Computed values

PBEsol run on tetragonal Ba-Zn-Al-Sn compound Ba₂Zn₄AlSn₃ (No. 115), neutral tin-on-zinc antisite (site 1 of 3), supercell of 30 atoms finished: density of states within about 0.4 eV of the Fermi level = 0.285 states/eV per atom
HSE12 run on YTiGe (I4/mmm), (100) surface, 8.0 Å film finished: net moment = 0.67 μB/atom
r2SCAN run on (110) tetragonal Mo-Ir-Co compound Mo₂IrCo surface (No. 123), d_slab = 3.8 Å (remark: doubtful) finished: density of states within about 0.2 eV of the Fermi level = 1.001 states/eV per atom
HSE06 run on NaScAg2Cl6 (R3) finished: lattice constant a = 6.833 Å, lattice constant c = 18.27 Å
PBEsol run on LaNiBi (F-43m), neutral Ni-on-Bi antisite, 24-atom cell finished: calculated gap between filled and empty levels = 0.000 eV
HSE06 run on LiNbO3-type MgO₃Ti (No. 161), titanium-site vanadium, 1 in every 8 substituted finished: calculated gap between filled and empty levels = 2.569 eV, net spin moment of the cell = 1 μB, largest spin moment on one atom = 0.944 μB
r2SCAN run on K2N2Cl (C2/m) finished: energy of formation = -0.98 eV/atom
HSE06 run on tetragonal Ir-Co compound Ir₄Co₅ (No. 139) finished: net moment = 1.00 μB/atom
HSE06 run on tetragonal V-Cr compound V₂Cr₃ (No. 139), vanadium-site tantalum, 1 in every 10 substituted finished: density of states within about 0.4 eV of the Fermi level = 0.562 states/eV per atom
optB88-vdW run on trigonal Al₃In₃NP₅ (No. 156), aluminum-site silicon (site 1 of 3), 1 in every 9 substituted (remark: doubtful: it includes the strain energy of another functional's geometry) finished: substitution energy = 1.49 eV
PET-MAD-S 1.6 (machine-learned potential) run on rhombohedral Nb₃N₂ (niobium nitride) (No. 167) finished: volume = 12.5 Å³/atom
PBEsol run on orthorhombic ordered Sn₀.₄Ge₀.₂Si₀.₄ (No. 44) finished: density of states within about 0.4 eV of the Fermi level = 0.101 states/eV per atom
r2SCAN run on AgPSe (Pnma), (100) surface, 12.3 Å film finished: surface energy = 0.22 J/m2
vdW-DF-cx run on monoclinic ordered Zr₀.₅Ti₀.₅Se₂ (No. 10), titanium-site tungsten, 1 in every 4 substituted (remark: doubtful: it includes the strain energy of another functional's geometry) finished: substitution energy = 3.32 eV
PBEsol run on Mg-Mn-Ga compound Mg₆MnGa₂, slab model of the (10-10) surface, ≈14-Å-thick layer, indices in the ordered crystal's lattice basis (remark: not the ground state) finished: calculated band gap = 0.00 eV
PBEsol run on tetragonal Ca₂Ir₄InGe₃ (calcium iridium indium germanide) (No. 115), germanium-site arsenic (4-fold site), 16.7% As doping finished: density of states within about 0.4 eV of the Fermi level = 0.440 states/eV per atom
HSE06 run on Ta8Cr (I4/mmm), (110) surface, 20.6 Å film finished: calculated band gap = 0.00 eV
HSE06+D3(BJ) run on AuN2Se (P-1) (remark: doubtful) finished: mean electron mass = 0.81 m_e
LDA run on orthorhombic YPtSi (yttrium platinum silicide) (No. 62), neutral yttrium interstitial, supercell of 24 atoms finished: density of states within about 0.4 eV of the Fermi level = 0.423 states/eV per atom
r2SCAN+SOC run on (100) tetragonal Zr-Pd-Au compound ZrPd₂Au surface (No. 139), d_slab = 6.0 Å (remark: doubtful: it includes the strain energy of another functional's geometry) finished: surface energy = 1.98 J/m2
PBEsol run on tetragonal Ti-Ta compound TiTa (No. 123), neutral titanium-on-tantalum antisite (8-fold site), 32-atom host supercell, Ti-rich regime finished: defect formation energy = 0.21 eV
r2SCAN run on α-B₂Mo, molybdenum-site niobium, 5.56% Nb doping finished: density of states within about 0.4 eV of the Fermi level = 0.446 states/eV per atom
r2SCAN0 run on calciotantite (CaO₁₁Ta₄), tantalum-site hafnium (site 2 of 2), 1 in every 8 substituted (remark: doubtful) finished: calculated widest gap near the Fermi level = 3.046 eV; vs experiment: undoped CaO11Ta4 (P6322): band gap = 4.4 eV (powder)
HISS run on SrCO3 (Ama2), (110) surface, 10.7 Å film finished: electron affinity = 0.95 eV
PBE0 run on monoclinic BaBr₂H₄O₂ (No. 15) finished: calculated widest gap near the Fermi level = 6.348 eV, calculated gap between filled and empty levels = 6.348 eV
PBEsol run on cubic Mn₂₃C₆ (manganese carbide) (No. 225), carbon-site oxygen, 1 in every 6 substituted (remark: doubtful) finished: substitution energy = 0.49 eV
BEEF-vdW run on BaPtGe3 (I4mm) (remark: doubtful: it includes the strain energy of another functional's geometry) finished: energy of formation = -0.60 eV/atom
r2SCAN run on Fe3Co2Pt (P-3m1), (10-10) surface, 10.5 Å film finished: net moment = 2.28 μB/atom
MACE-MPA-0 (machine-learned potential) run on AuTlS2 (P4/mbm), Co substituting for Au, 1 in 8 finished: substitution energy = -0.06 eV
vdW-DF-cx run on tetragonal ordered Ga₀.₂Al₀.₈Sb (No. 82), neutral vacant antimony site (next to 3 Al and 1 Ga), 30-atom host supercell, chemical potentials taken from the elemental phases (remark: doubtful: it includes the strain energy of another functional's geometry) finished: defect formation energy = 3.06 eV
PBEsol run on Ta6WMo5 (Immm) (remark: without LO-TO splitting) finished: top optical phonon = 239 cm-1
r2SCAN run on ordered Hf₀.₅Zr₀.₅STe, tellurium-site bismuth (next to 2 Hf and 1 Zr) in a sheet, 8.33% Bi doping finished: height between the outermost atoms = 3.867 Å, mean distance from the doped site to its 3 nearest neighbours = 3.058 Å, change in area per atom = -0.945 %